Calculated properties

Measurements on CuInSe2 (I-42d) find a volume of 24.26 Å³/atom (diffraction). CuInSe2 in Fdd2 was studied in PBE, where its V/N equals 25.4 A^3/atom.
TiMoN in I-4m2 (-1.6% biaxial strain in the (001) plane) was studied in r2SCAN, where its V/N equals 11.7 A^3/atom.
Within rSCAN, rhombohedral GaAl in R-3m, no. 166 (-2% biaxial strain in the (0001) plane) (remark: doubtful: the k-mesh, or the interpolation on it, may be too coarse) is found to have a total energy per atom referenced to zero strain of 2.673 meV atom⁻¹ and an average in-plane stress (tensile positive) of 1.083 GPa.
cubic W6PtCu in Pm-3, no. 200 was studied in revPBE (remark: doubtful: it includes the strain energy of another functional's geometry), where its ΔEf equals 0.18 eV/atom.
Within PBEsol, monoclinic Ga2PAs in Cm, no. 8 (+3.6% biaxial strain in the (010) plane) is found to have a total energy per atom referenced to zero strain of 26.07 meV atom⁻¹ and an average in-plane stress (tensile positive) of 5.242 GPa.
TiTaW6 in Pmmm (+1.6% biaxial strain in the (001) plane) was studied in SCAN, where its calculated band gap equals 0.00 eV.
orthorhombic CaAl2HfO6 in Imm2, no. 44 was studied in PBEsol, where its unit cell dimension a equals 5.209 Å, its lattice parameter b equals 7.395 Å, its unit cell dimension c equals 5.129 Å, its calculated density equals 6.194 g/cm³, its nearest-neighbor distance averaged over all atoms equals 1.933 Å and its minimum first-shell coordination distance d_min of Hf equals 2.049 Å.
Within rev-vdW-DF2, orthorhombic La2FeAlO6 in Pmmm, no. 47 is found to have a V/N of 11.0 A^3/atom.
rhombohedral PbGa2ZrO6 in R32, no. 155 was studied in PBE0@PBE, where its calculated smallest valence-to-conduction band gap at the same k-point equals 4.872 eV.
Within PBE, rhombohedral Li2TaNbO6 in R-3, no. 148 (-4.5% biaxial strain in the (0001) plane) is found to have a calculated band gap of 2.89 eV.
Within PBEsol, LaLuAl2O6 in Pm is found to have a hole eff. mass (directional harmonic avg.) of 1.649 m_0.
orthorhombic RuFe in Cmmm, no. 65 was studied in vdW-DF2 (remark: doubtful: it includes the strain energy of another functional's geometry), where its ΔEf equals 0.25 eV/atom.
A 2D sheet of PbBi2Te4 was studied in LAK, where its calculated band gap equals 1.36 eV.
In the lab, unstrained WO3 (P21/c) shows a volume of 13.22 Å³/atom (diffraction). WO3 in Pm-3m (+1.5% biaxial strain in the (001) plane) was studied in PET-OMat-S (machine-learned potential), where its V/N equals 14.8 A^3/atom.
Experimentally, BiTaO4 (Pnna) has a volume of 13.72 Å³/atom (diffraction). orthorhombic BiTaO4 in Cmc21, no. 36 was studied in PBE, where its V/N equals 14.5 A^3/atom.
monoclinic Li2ZrO3 in C2/c was studied in PBE, where its effective mass of electrons equals 0.77 m_0.
Within LDA, hexagonal MoVS4 in P-6m2, no. 187 (-3.6% biaxial strain in the (0001) plane) is found to have a total magnetic moment per atom of 0.00 μ_B/atom.
orthorhombic TeSnO4 in Cmmm, no. 65 was studied in r2SCAN+rVV10, where its hole eff. mass (directional harmonic avg.) equals 0.621 m_0.
Within r2SCAN+D3(BJ), tetragonal CsNaF2 in P4/mmm, no. 123 (remark: doubtful) is found to have a hole eff. mass (directional harmonic avg.) of 1.382 m_0.
cubic Li3Bi in Fm-3m, no. 225 was studied in r2SCANh, where its calculated smallest valence-to-conduction band gap at the same k-point equals 1.988 eV.
Within PET-OMat-S (machine-learned potential), rhombohedral Al7P4As3 in R3m, no. 160 (remark: without LO-TO splitting) is found to have an ω_max(Γ) of 452 cm⁻¹.
monoclinic CoAgCu2 in C2/m, no. 12 (+3% biaxial strain in the (001) plane, other dimensions held) was studied in PBE, where its D(E) averaged from about 0.2 eV below to about 0.2 eV above EF equals 0.895 states/eV per atom, its average Fermi velocity equals 2.848 10⁵ m/s, its spin polarization P close to the Fermi level equals -63.59 %, its largest single-site spin moment (m_max) equals 1.674 μ_B, its total energy per atom referenced to zero strain equals 18.73 meV atom⁻¹ and its average in-plane stress (tensile positive) equals 7.606 GPa.
Within AM05, monoclinic In2ScAlN4 in Cm, no. 8 (-1% uniaxial strain along [100]) is found to have a calculated smallest valence-to-conduction band gap at the same k-point of 1.528 eV.
Within MACE-MPA-0 (machine-learned potential), tetragonal Ru2Co2PtAl5 in P4mm, no. 99 is found to have a ΔEf of -0.71 eV/atom.
Within optB88-vdW, monoclinic Co2PdFe in P21/m, no. 11 is found to have a D(E) averaged from about 0.2 eV below to about 0.2 eV above EF of 1.098 states/eV per atom, a spin polarization P close to the Fermi level of -70.60 % and a largest single-site spin moment (m_max) of 2.573 μ_B.
Nb3MoS8 in Cm (+1.2% biaxial strain in the (100) plane) was studied in PBE+D3(BJ), where its V/N equals 18.4 A^3/atom.
Within LDA, tetragonal KCdBi in P4/nmm, no. 129 is found to have a K0 of 28 GPa.
Within rev-vdW-DF2, rhombohedral C in R-3m, no. 166 (+2.4% biaxial strain in the (0001) plane, other dimensions held) is found to have a total energy per atom referenced to zero strain of 36.62 meV atom⁻¹ and an average in-plane stress (tensile positive) of 25.89 GPa.
Within PBE, zinc-blende SnGe (-1% biaxial strain in the (110) plane) is found to have a calculated density of 5.351 g/cm³, a nearest-neighbor distance averaged over all atoms of 2.677 Å, a minimum first-shell coordination distance d_min of Ge of 2.677 Å, a largest Ge–ligand distance in the first coordination shell of 2.687 Å and a strain along the (110) plane normal of 0.641 %.
cubic perovskite RbCdCl3 (on the lattice of CsCdCl3) was studied in HSE06, where its calculated band gap equals 2.67 eV.
Within vdW-DF-C09, VTiGe2 in Cmmm is found to have a D(E) averaged from about 0.2 eV below to about 0.2 eV above EF of 0.683 states/eV per atom and an average Fermi velocity of 3.132 10⁵ m/s.
ScGa2AlO6 in R3 (+1.5% biaxial strain in the (0001) plane) was studied in MACE-MPA-0 (machine-learned potential), where its V/N equals 10.3 A^3/atom.